Calculated properties

Calculations on magnesium aluminum selenide (Mg2Al2Se5) [P-3m1, #164] with HSE06+D3 yield a calculated direct gap E_g,dir of 2.210 eV.
Calculations on Ca6Se3S2 [C2/m, #12] with r²SCAN (remark: doubtful) yield a hole conductivity effective mass (directional harmonic mean) of 1.947 m₀.
With HSE, we obtain for Zr2InN MAX phase (-0.75% biaxial strain in the (0001) plane) a lowest ω_opt(Γ) (< 0 if imaginary) of 66.39 cm⁻¹.
Calculations on ScPt2Zn2Ga2 [R-3m] with GGA-PBEsol yield a B_0 of 137 GPa.
Calculations on CuAl5 intermetallic [P-62m, #189] with MACE-MPA-0 (machine-learned potential) yield a cell volume per atom of 15.6 Å³ per atom.
Calculations on rhombohedral perovskite potassium niobate with GGA-PBEsol yield a calculated bandgap energy of 2.17 eV.
Calculations on NaMgLa2 intermetallic [Pmm2, #25] with PET-OMat-S (machine-learned potential) yield a B_0 of 20 GPa.
With DFT-LDA, we obtain for Mg2AsN3 [Cmc2_1, #36] (remark: without LO-TO splitting) a highest-frequency Γ mode without LO–TO splitting of 843 cm⁻¹.
Calculations on Heusler VNi2Al with r2SCAN+SOC yield a near-Fermi-level density of states (DOS, window half-width ≈ 0.2 eV) of 0.819 states/eV per atom.
With BEEF-vdW, we obtain for InGa2P2As [I-4m2, #119] a C13 of 45.04 GPa, a C33 of 101.5 GPa, a C44 of 49.13 GPa, a ν_H of 0.244, a Vickers hardness predicted by an empirical model of 5.896 GPa and a v_L (polycrystal) of 5.042 km s⁻¹.
With DD-RSH-CAM, we obtain for Ruddlesden-Popper Ba2SnO4 [I4/mmm] (+1.6% biaxial strain in the (001) plane, other dimensions held) a calculated bandgap energy of 5.49 eV.
Calculations on beta-beryllium nitride (+1.2% biaxial strain in the (0001) plane) with PET-OMAD-S (machine-learned potential) yield an E_strained − E_unstrained of 3.455 meV per atom and a half-trace of the in-plane stress tensor (compression negative) of 6.664 GPa.
Calculations on beryllium cadmium zinc sulfide (BeCdZnS3) [Cm, #8] with DFT-LDA yield a hole conductivity effective mass (directional harmonic mean) of 0.430 m₀.
With rVV10, we obtain for W2Mo2S7Se [P3m1, #156] (-1.5% biaxial strain in the (0001) plane) (remark: without LO-TO splitting) a highest-frequency Γ mode without LO–TO splitting of 449 cm⁻¹.
With HSE, we obtain for Al4Pb intermetallic [I4/m, #87] a lowest ω_opt(Γ) (< 0 if imaginary) of 90.26 cm⁻¹.
Calculations on ruthenium tungsten oxide (Ru3WO8) [Immm, #71] with GGA-PBEsol (remark: doubtful: the cell and its end members may not have kept one structure) yield an enthalpy of mixing ΔH_mix from the P42/mnm end members RuO2 and WO2 of -54.19 meV per atom.
With r²SCAN, we obtain for mercury zinc telluride (Hg3Zn4Te7) [I-4m2, #119] a density of 6.638 g cm⁻³, an avg. NN distance r_NN of 2.698 angstrom, an a of 4.453 angstrom, a lattice parameter c of 44.32 angstrom and an average Te-site bond length (4 nearest neighbors) of 2.734 angstrom.
Calculations on Se [C2/m] (at 1 GPa) with r2SCAN+D3(BJ) yield a lowest ω_opt(Γ) (< 0 if imaginary) of -34.71 cm⁻¹.
Calculations on AgLi4NBr2 [R-3m, #166] with HSE yield a cell volume per atom of 16.3 Å³ per atom.
Calculations on SrPdCuZn intermetallic [R3m, #160] with vdW-DF3-opt2 yield a cell volume per atom of 20.9 Å³ per atom.
With PET-MAD-S 1.6+D3(BJ) (machine-learned potential), we obtain for ZnSbInS4 [Imma, #74] an E_form of -0.68 eV atom⁻¹.
With WC, we obtain for C49 zirconium disilicide a cell volume per atom of 16.4 Å³ per atom. Measurements on it find a volume of 16.71 Å³/atom (diffraction).
With MACE-MPA-0 (machine-learned potential), we obtain for chalcostibite copper antimony disulfide (-1.6% uniaxial strain along [010]) a lowest ω_opt(Γ) (< 0 if imaginary) of 31.42 cm⁻¹.
With r²SCAN, we obtain for LiTlS2 [P-4m2] a cell volume per atom of 23.6 Å³ per atom.